PET-OMAD-S (machine-learned potential) gives tetragonal Ba<sub>2</sub>HfO<sub>4</sub> (I4/mmm) an atomic volume of 16.4 Å^3/atom.

DFT-PBEsol gives trigonal InAl<sub>2</sub>PAs<sub>2</sub> (P3m1) (-0.75% uniaxial strain along [1-100]) (remark: without LO-TO splitting) a highest phonon wavenumber at q = 0 (without LO–TO splitting) of 414 cm-1.

HSE06@PBE predicts that tetragonal InBN<sub>2</sub> (P-4m2) (+1% biaxial strain in the (110) plane) has a calculated E<sub>g</sub>^dir of 1.855 eV.

As measured, ZnTe (F-43m) at ambient pressure has a band gap of 2.28 eV (298 K). GW (G0W0 from PBE) predicts that cubic zinc telluride (at 3 GPa) has a calculated E<sub>g</sub>^dir of 2.567 eV.

SevenNet-0 (machine-learned potential) gives NbMoSiC (P-6m2) (remark: without LO-TO splitting) a highest phonon wavenumber at q = 0 (without LO–TO splitting) of 526 cm-1.

DFT-r2SCAN gives NaCl-type magnesium selenide an atomic volume of 20.4 Å^3/atom.

Experiment gives GeTe (R3m) a Poisson's ratio of 0.25 (rhombohedral, ceramic, 300 K, derived from ultrasonic sound velocities), a longitudinal speed of sound of 3.3 km/s (polycrystal, resonant ultrasound spectroscopy), a transverse speed of sound of 1.8 km/s (polycrystal, resonant ultrasound spectroscopy) and a Debye temperature of 205 K (trigonal, distorted NaCl, calorimetric, 3-D Debye fit to heat capacity, 50 K to room temperature). DFT-PBEsol gives rhombohedral germanium monotelluride a C<sub>33</sub> of 56.78 GPa, a C<sub>44</sub> of 41.49 GPa, a ν<sub>VRH</sub> of 0.198, a polycrystalline longitudinal sound velocity of 3.739 km/s, a transverse elastic wave velocity in the polycrystal of 2.295 km/s and a Debye temperature derived from elastic moduli of 254.1 K.

When CaGaGeH (P3m1) is measured, the volume is 17.90 Å³/atom (diffraction). TPSS predicts that CaGaGeH (P3m1) has an atomic volume of 17.5 Å^3/atom.